First-principles data

crystal & symmetry & system & theory & remark & result & experiment \\
\hline
BaHfInSn$_{2}$ & Cmmm & - & PW91 & doubtful: it includes the strain energy of another functional's geometry & ΔH$_{f}$ -0.24 eV atom⁻¹ & - \\
WMoS$_{2}$Se$_{2}$ & P$\bar{6}$m2 & uniaxial strain ε = -2% along [1$\bar{1}$00] & PBE+D3(BJ) & doubtful & average electronic part of the relative permittivity 13.06 & - \\
BN & P63/mmc & +1% biaxial strain in the (0001) plane & DFT-LDA & - & V/N 8.8 Å3/atom & unstrained BN (P63/mmc): volume = 9.04 Å³/atom (diffraction) \\
InAl$_{3}$O$_{6}$ & Cm & - & GGA-PBE & - & effective mass of electrons 0.34 m₀ & - \\
In$_{2}$NP & P$\bar{4}$m2 & - & PBE+D3(BJ) & - & V/N 20.1 Å3/atom & - \\
Co (cobalt metal) & Fm$\bar{3}$m & - & GGA-PBEsol & - & second-order elastic constant C$_{12}$ 190.3 GPa; second-order elastic constant C$_{44}$ 168.2 GPa; maximum spin magnetic moment on a single atom 1.669 Bohr magnetons; Poisson's ratio (Voigt–Reuss–Hill average) 0.285; polycrystalline longitudinal elastic wave velocity v$_{l}$ 6.477 km s⁻¹; transverse wave speed c$_{T}$ in a polycrystalline solid 3.549 km s⁻¹ & C12 = 160 GPa (298 K), C44 = 92 GPa (298 K), Poisson's ratio = 0.337 (β (fcc), 298 K); Co (P63/mmc): transverse speed of sound = 3.1 km/s (293 K); Co (cubic close-packed (fcc), nanocrystalline, Fm-3m): ordered moment = 1.8 μB (film, 21.6 nm, for Co, 300 K, SQUID magnetometry); Co (fcc + hcp): longitudinal speed of sound = 5.749 km/s (polycrystal, cast, mixed 33% fcc and 67% hcp) \\
Zn$_{2}$GaAl$_{3}$O$_{8}$ & Cm & biaxially strained by -4.5% in the (010) plane & PBE0@PBE & - & computed band gap 5.47 eV & - \\
MnSe (manganese monoselenide) & P6$_{3}$/mmc & - & GGA-PBEsol & - & maximum spin magnetic moment on a single atom 3.853 Bohr magnetons & - \\
InGaSeTe & P3m1 & - & PBE+D3(BJ) & - & unit-cell parameter a 4.051 Å; cell length c 16.74 Å; mass density 5.460 g/cc; avg. NN distance r$_{NN}$ 2.641 Å & - \\
HfCoNiSi$_{2}$ & I$\bar{4}$m2 & - & GGA-PBE & - & ΔH$_{f}$ -0.72 eV atom⁻¹ & - \\
CuCrO$_{2}$ (copper(I) chromite) & C2/m & biaxially strained by +0.5% in the (001) plane & GGA-PBEsol & - & V/N 10.6 Å3/atom & unstrained CuCrO2 (R-3m): volume = 10.91 Å³/atom (diffraction) \\
ScBi$_{2}$GaO$_{6}$ & R$\bar{3}$ & biaxially strained by -1% in the (0001) plane & DFT-LDA & - & computed direct band gap 2.424 eV & - \\
Cd$_{3}$SeTe$_{2}$ & P3m1 & +1% [1$\bar{1}$00] uniaxial strain, lateral dimensions fixed & GGA-PBE & doubtful: the gap is so narrow that the bands may be inverted & direction-averaged hole mass m$_{h}$ (harmonic mean) 0.102 m₀ & - \\
BCT-zinc monoxide & - & at 1.5 gigapascals & SevenNet-l3i5 (machine-learned potential) & - & minimum optical phonon frequency ω$_{min}$ at the Γ point (imaginary modes negative) 44.15 cm^-1 & - \\
SbSBr (antimony sulfide bromide) & Pnma & biaxially strained by +2.4% in the (100) plane & r2SCAN+D3(BJ) & - & direction-averaged hole mass m$_{h}$ (harmonic mean) 0.820 m₀ & - \\
Mo$_{4}$Se$_{3}$S$_{5}$ & Cm & biaxially strained by -1.2% in the (100) plane & GFN1-xTB (tight binding) & doubtful: it relaxed to a cell whose proportions differ from the given one's by over 8% & V/N 18.3 Å3/atom & - \\
SnGeSTe & Cm & uniaxial strain ε = -3% along [010] & DFT-LDA & - & computed direct band gap 0.321 eV & - \\
LiFeS$_{2}$ & C2/m & - & MS2 & - & maximum spin magnetic moment on a single atom 0.897 Bohr magnetons & - \\
ZnSnO$_{3}$ (zinc tin trioxide) & R32 & geometry optimized from trigonal R32 & SevenNet-l3i5 (machine-learned potential) & - & minimum optical phonon frequency ω$_{min}$ at the Γ point (imaginary modes negative) 80.33 cm^-1 & - \\
GaInBi$_{2}$ & P3m1 & - & PET-MAD-S 1.6 (machine-learned potential) & without LO-TO splitting & top zone-centre optical mode 175 cm^-1 & - \\
WS$_{3}$ (tungsten(VI) sulfide) & Pm$\bar{3}$m & - & PET-MAD-S 1.6 (machine-learned potential) & - & Voigt–Reuss–Hill shear modulus 32.47 GPa; E$_{Hill}$ 89.37 GPa; second-order elastic constant C$_{11}$ 242.2 GPa; second-order elastic constant C$_{12}$ 59.38 GPa; second-order elastic constant C$_{44}$ 13.39 GPa; Poisson's ratio (Voigt–Reuss–Hill average) 0.376 & - \\
Mo2SSe3 & P-3m1 & +0.8% biaxial strain in the (0001) plane & PBE+D3(BJ) & - & out-of-plane strain ε$_{⊥}$ for the (0001) orientation -0.306 % & - \\
YSc$_{6}$N$_{7}$ & R$\bar{3}$m & biaxially strained by -1.5% in the (0001) plane & PET-OMat-S (machine-learned potential) & - & V/N 11.7 Å3/atom & - \\
InB$_{2}$Sb$_{3}$ & P$\bar{6}$m2 & - & optB86b-vdW & - & mean density of states in a window of roughly ±0.4 eV centred on E$_{F}$ 0.338 states/eV per atom & - \\